HSE06 run on TaNbV2O10 (tantalum niobium vanadium oxide) (P1), neutral vacant oxygen site (site 7 of 10), 28-atom cell finished: calculated largest energy gap near the Fermi level = 2.062 eV, calculated gap between the highest occupied and lowest unoccupied levels = 2.062 eV, total spin magnetic moment of the cell = 2 μ_B, largest single-site spin moment (m_max) = 0.820 μ_B
DD-RSH-CAM+SOC run on cassiterite (tin dioxide), selenium incorporated on the oxygen sublattice, 3.12% Se finished: calculated largest energy gap near the Fermi level = 2.728 eV, calculated gap between the highest occupied and lowest unoccupied levels = 2.728 eV [experiment: SnO2 (P42/mnm): band gap 3.7 eV (n-type)]
HSE06 run on Ba2BiTaO6 (barium bismuth tantalum oxide) (R-3), molybdenum incorporated on the bismuth sublattice, 1 in 4 finished: calculated largest energy gap near the Fermi level = 2.935 eV, calculated gap between the highest occupied and lowest unoccupied levels = 2.935 eV, total spin magnetic moment of the cell = 3 μ_B, largest single-site spin moment (m_max) = 2.454 μ_B [experiment: Ba2BiTaO6 (R-3): band gap 3.2 eV (film, 40 nm, optical absorption)]
ωB97X run on RbAgH2Br4 (I222), chlorine incorporated on the bromine sublattice, 1 in 16 finished: calculated largest energy gap near the Fermi level = 8.643 eV, calculated gap between the highest occupied and lowest unoccupied levels = 8.643 eV
DD-PBE0 run on MgGa2HfO6 (magnesium gallium hafnium oxide) (R3), neutral vacant oxygen site (site 2 of 2), 40-atom cell finished: calculated largest energy gap near the Fermi level = 4.626 eV, calculated gap between the highest occupied and lowest unoccupied levels = 4.626 eV
r2SCAN run on In2Ga5P6As (P1) finished: calculated largest energy gap near the Fermi level = 1.463 eV, calculated gap between the highest occupied and lowest unoccupied levels = 1.463 eV
HSE06 run on LiBH4 (Ama2), Ge substituting for B, 1 in 8 finished: calculated largest energy gap near the Fermi level = 3.114 eV, calculated gap between the highest occupied and lowest unoccupied levels = 1.462 eV, total spin magnetic moment of the cell = 1 μ_B, largest single-site spin moment (m_max) = 0.174 μ_B
LDA run on Li3NbO4 (I-43m) finished: calculated largest energy gap near the Fermi level = 4.044 eV, calculated gap between the highest occupied and lowest unoccupied levels = 4.044 eV